Calculated properties

With DFT (PBEsol), we obtain for the (10-11) surface of Ta6Nb (space group R-3) (8.2 Å film) an electronic density of states near the Fermi level (within about 0.2 eV) of 1.282 states/eV per atom.
With DFT (r2SCAN), we obtain for a (001) slab of monoclinic Ba2MgO3 (space group C2/c) (d_slab = 12.5 Å) a surface formation energy of 0.78 J m⁻².
Calculations on the point defect Co_Mo in D019 MoIr3 (25% Co doping) with optB88-vdW yield an electronic density of states near the Fermi level (within about 0.4 eV) of 0.804 states/eV per atom, a spin polarisation of the electronic states near the Fermi level of -3.19 %, a total magnetization of the cell of 3.287 μB and a largest atomic spin magnetic moment of 1.855 μB.
Calculations on a (100) slab of monoclinic SrFeO2Cl (space group C2/m) (d_slab = 9.5 Å) with DFT (r2SCAN) (remark: not the ground state) yield an ionization energy of 5.11 eV.
Calculations on trigonal Nb6InS8 (space group P3) with DFT (PBEsol) yield an electronic density of states near the Fermi level (within about 0.4 eV) of 0.353 states/eV per atom, a G_Hill of 65.52 GPa, a polycrystalline Young's modulus (Hill) of 163.9 GPa, an elastic stiffness c11 of 176.0 GPa, an elastic stiffness c12 of 56.60 GPa and an elastic stiffness c13 of 76.25 GPa.
Calculations on the point defect V_Cd^{0} in tetragonal CdFe2O4 (space group I41/amd) (28-atom supercell) with DFT (PBEsol) yield a total magnetization of the cell of 0.007 μB and a largest atomic spin magnetic moment of 3.220 μB.
With N12, we obtain for a (110) slab of tetragonal Hf3In4 (space group P4/mbm) (d_slab = 14.3 Å) (remark: doubtful: it includes the strain energy of another functional's geometry) a surface formation energy of 1.12 J m⁻².
Calculations on the point defect Al_Ga (5-fold site) in tetragonal SrIn4Ga3 (space group P4/mmm) (sublattice concentration 1/12) with DFT (r2SCAN) yield an electronic density of states near the Fermi level (within about 0.4 eV) of 0.313 states/eV per atom.
With HISS+SOC, we obtain for the point defect P_As in scheelite-type LaAsO4 (sublattice concentration 1/10) a calculated largest E_g near the Fermi energy of 7.457 eV and a calculated highest occupied to lowest unoccupied eigenvalue gap of 7.457 eV.
With DFT (PBEsol), we obtain for a (001) slab of tetragonal TiCuSb (space group I4/mmm) (d_slab = 13.4 Å) a WF of 3.73 eV.
Calculations on a (100) slab of Ni2InSn2 (approximately 9 Å in thickness, {100}-oriented in the parent tetragonal frame, bismuth in place of the outermost tin) with DFT (PBEsol) (remark: doubtful) yield an electronic density of states near the Fermi level (within about 0.2 eV) of 0.525 states/eV per atom.
With DFT (r2SCAN), we obtain for a (110) slab of tetragonal WMoSi2 (space group P4mm) (d_slab = 8.9 Å) a surface formation energy of 2.33 J m⁻².
Calculations on a (100) slab of Sc2AlN3 (around 11 Å thick, {211} surface in the parent cubic setting) with DFT (PBEsol) yield a WF of 3.57 eV.
Calculations on a (100) slab of Ba2Cu2O3 (≈13-Å-thick layer, indices in the ordered crystal's lattice basis) with DFT (LDA) yield a conduction band minimum below the vacuum level of 1.92 eV.
Calculations on the (11-20) surface of Zr3Ta2AlC2 (space group P3m1) (4.7 Å film) with r2SCAN+SOC (remark: doubtful: it includes the strain energy of another functional's geometry) yield a surface formation energy of 2.36 J m⁻².
With rev-vdW-DF2, we obtain for Sr2In4O7N (space group P1) (far pair) a total magnetization of the cell of 2 μB and a largest atomic spin magnetic moment of 0.518 μB.
Calculations on the point defect V_Sr^{0} in orthorhombic BaSrSi (space group Pnma) (24-atom supercell) with r2SCAN+D3(BJ)-ATM (remark: doubtful: the moment doesn't fit the electron count, so bands are partly filled on this k-mesh) yield a total magnetization of the cell of 1.6 μB and a largest atomic spin magnetic moment of 0.377 μB.
With DFT (r2SCAN), we obtain for a (10-10) slab of trigonal ScGaAl2O6 (space group P-3m1) (d_slab = 5.4 Å) a calculated E_g^dir of 2.811 eV.
With DFT (r2SCAN), we obtain for orthorhombic Pt3Pd13 (space group Amm2) an electronic density of states near the Fermi level (within about 0.4 eV) of 1.611 states/eV per atom.
Calculations on the point defect V_O^{0} (site 2 of 3) in monoclinic CaBiO3 (space group C2/c) (40-atom supercell) with hybrid DFT (HSE06) yield a calculated largest E_g near the Fermi energy of 1.662 eV and a calculated highest occupied to lowest unoccupied eigenvalue gap of 1.662 eV.
Calculations on a (11-20) slab of rhombohedral SrZrPI (space group R3m) (d_slab = 8.1 Å) with DFT (PBEsol) yield an ionization energy of 2.45 eV.
With DFT (r2SCAN), we obtain for a (110) slab of monoclinic Rb2TeO2F4 (space group C2/m) (d_slab = 10.4 Å) a conduction band minimum below the vacuum level of 1.97 eV.
With DFT (r2SCAN), we obtain for a (110) slab of tetragonal HfMoO4 (space group I41/amd) (d_slab = 5.3 Å) a conduction band minimum below the vacuum level of 3.00 eV.
Calculations on a (100) slab of tetragonal Y2ZrSb3 (space group I4/mmm) (d_slab = 8.5 Å) with DFT (r2SCAN) yield an electronic density of states near the Fermi level (within about 0.2 eV) of 0.433 states/eV per atom.
Calculations on the point defect V_Ti^{0} (6-fold site) in hexagonal Ti4SnN2O (space group P-6m2) (32-atom supercell) with DFT (LDA) yield an electronic density of states near the Fermi level (within about 0.4 eV) of 0.533 states/eV per atom.
With DFT (PBEsol), we obtain for Pt substituting for Ir in Mo2Ir3Rh3 (space group P-6m2) (1 in 9) a substitution energy of 0.17 eV.
Calculations on a (110) slab of monoclinic Ba8Au2P (space group C2/m) (d_slab = 15.9 Å) with DFT (r2SCAN) yield a WF of 2.25 eV.
With hybrid DFT (HSE06), we obtain for Cd substituting for Sc (site 1 of 4) in Sc4HfTiO10 (space group Cm) (1 in 12) a lattice constant a of 10.25 angstrom, a unit-cell parameter b of 3.909 angstrom, a c-axis length of 10.43 angstrom, an average bond length at the dopant site (6 nearest neighbors) of 2.284 angstrom and a ΔV_atom/V_atom of 1.253 %.
With DFT (r2SCAN), we obtain for the point defect Li_Cu in gamma-TiCu (12.5% Li doping) a lattice constant a of 3.093 angstrom, a c-axis length of 5.933 angstrom, an average bond length at the dopant site (9 nearest neighbors) of 2.604 angstrom and a ΔV_atom/V_atom of 0.645 %.
With DFT (r2SCAN), we obtain for a (11-20) slab of trigonal VMo2CrN4 (space group P3m1) (d_slab = 6.9 Å) a WF of 4.13 eV.
With DFT (r2SCAN), we obtain for hexagonal Mn3FeCoGe3 (space group P6322) an electronic density of states near the Fermi level (within about 0.4 eV) of 0.537 states/eV per atom, a spin polarisation of the electronic states near the Fermi level of -42.44 % and a largest atomic spin magnetic moment of 3.380 μB.
With hybrid DFT (HSE06), we obtain for Ga2O3 (space group Pbcn) a volume per atom of 9.4 Å³/atom. In the lab, Ga2O3 (C2/m) shows a volume of 10.44 Å³/atom (273 K, diffraction).